[DFT (r2SCAN)] Ba3La2(CO3)5F2 (space group C2/m) (remark: without LO-TO splitting): highest optical phonon frequency at Γ = 1538 1/cm
[DFT (r2SCAN)] ZnS (space group P3m1) (remark: without LO-TO splitting): highest optical phonon frequency at Γ = 343 1/cm [experiment: ZnS (F-43m): highest zone-centre phonon 277 cm⁻¹ (Raman scattering at room temperature)]
[r2SCAN+rVV10] Mg₃HgTe₄ (space group P4̄3m): average volume per atom = 33.7 A^3/atom
[HSE06 with spin–orbit coupling] Zn2OS (space group I-42d), holes: largest ratio of power factor to scattering time at 300 K with a thermopower of at least 100 μV/K in magnitude = 9.0 ×10¹⁰ W/(m K² s)